[ωB97X] CaOBr [No. 12]: theoretical band gap = 9.81 eV
[r²SCAN] Mn2CoAl [F-43m], -1.5% biaxial strain in the (110) plane (remark: doubtful: the run may have ended in a false, metastable or unconverged electronic or spin state): net magnetic moment = 2.00 μB/atom; vs experiment: unstrained Mn2CoAl (F-43m): saturation moment per atom 0.515 μB (polycrystal, 5 K, SQUID VSM magnetisation)